[rev-vdW-DF2] GeSb2S4 (R3m): lattice parameter a = 3.864 Å, unit cell dimension c = 37.73 Å
[r2SCAN] zinc-blende GaP (F-43m), Sn substituting for Ga, 1 in 16: lattice parameter a = 5.479 Å, average distance from the impurity site to the 4 nearest atoms = 2.522 Å, relative variation of the volume per atom = 1.674 %
[PBEsol] CSi3 (P-4m2), substitutional phosphorus impurity at the silicon site (PSi) (next to 2 C), 1 in 24: lattice parameter a = 3.416 Å, unit cell dimension c = 4.971 Å, average distance from the impurity site to the 2 nearest atoms = 1.929 Å, relative variation of the volume per atom = -0.343 %
[r2SCAN] ordered Sn0.25Ge0.75 (P1): lattice parameter a = 4.172 Å, cell parameter along the b axis = 7.245 Å, unit cell dimension c = 11.10 Å
[PBE] Pd5CdSe (P4/mmm): lattice parameter a = 4.066 Å, unit cell dimension c = 7.133 Å; vs expt.: a = 4.006, c = 7.005 Å (powder XRD)
[PBEsol] Ni3Fe (P4/mmm), Ga substituting for Fe, under +2.4% of biaxial strain in the (001) plane, 25% Ga: lattice parameter a = 3.570 Å, unit cell dimension c = 3.403 Å, average distance from the impurity site to the 12 nearest atoms = 2.507 Å, relative variation of the volume per atom = 0.350 %
[PBEsol] ordered Ge0.25Si0.75 (R3), substitutional gallium impurity at the germanium site (GaGe) (site 2 of 3), 1 in 6: lattice parameter a = 6.691 Å, unit cell dimension c = 19.27 Å, relative variation of the volume per atom = 0.083 %
[PBEsol] Na2PdH4 (I4/mmm): lattice parameter a = 5.253 Å, unit cell dimension c = 6.528 Å, mass per unit volume = 2.884 g/cm³, mean nearest-neighbour distance = 1.883 Å, mean nearest-neighbour (NN) distance of sodium for a coordination number of 8 = 2.482 Å
[r2SCAN] ZrTiNb (P-6m2): lattice parameter a = 4.827 Å, unit cell dimension c = 2.865 Å, mass per unit volume = 6.663 g/cm³, mean nearest-neighbour distance = 2.813 Å, mean nearest-neighbour (NN) distance of titanium for a coordination number of 11 = 2.990 Å, mean nearest-neighbour (NN) distance of niobium for a coordination number of 11 = 3.085 Å
[PBEsol] CoCuSi4 (R-3m): lattice parameter a = 3.853 Å, unit cell dimension c = 18.82 Å, mass per unit volume = 4.833 g/cm³, mean nearest-neighbour distance = 2.312 Å, shortest interatomic distance = 2.274 Å
[PBEsol] MnB2 (P6/mmm), substitutional vanadium impurity at the manganese site, 1 in 8: lattice parameter a = 2.986 Å, unit cell dimension c = 2.902 Å, average distance from the impurity site to the 12 nearest atoms = 2.257 Å, relative variation of the volume per atom = 0.463 %
[r2SCAN] Pt8In2As (P4/mmm): lattice parameter a = 4.009 Å, unit cell dimension c = 11.21 Å; vs expt.: a = 3.987, c = 11.079 Å (tetragonal)
[PBEsol] PtInAl (I-4m2), under +3.6% of biaxial strain in the (001) plane: lattice parameter a = 4.510 Å, unit cell dimension c = 5.903 Å
[PBE] ordered Ga0.8Al0.2P (Imm2): lattice parameter a = 3.896 Å, cell parameter along the b axis = 19.46 Å, unit cell dimension c = 5.501 Å
[r2SCAN] InN: lattice parameter a = 3.551 Å, unit cell dimension c = 5.727 Å, mass per unit volume = 6.840 g/cm³, mean nearest-neighbour distance = 2.163 Å, mean nearest-neighbour (NN) distance of indium for a coordination number of 4 = 2.166 Å; vs expt.: a = 3.545 Å (300 K), density = 6.88 g/cm³ (hexagonal, 298 K)
[PBEsol] chalcopyrite AgGaS2 (I-42d): lattice parameter a = 5.668 Å, mass per unit volume = 4.727 g/cm³, mean nearest-neighbour distance = 2.356 Å, mean nearest-neighbour (NN) distance of sulfur for a coordination number of 4 = 2.404 Å; vs expt.: a = 5.755, c = 10.28 Å (chalcopyrite, 298 K), density = 4.72 g/cm³ (chalcopyrite, X-ray)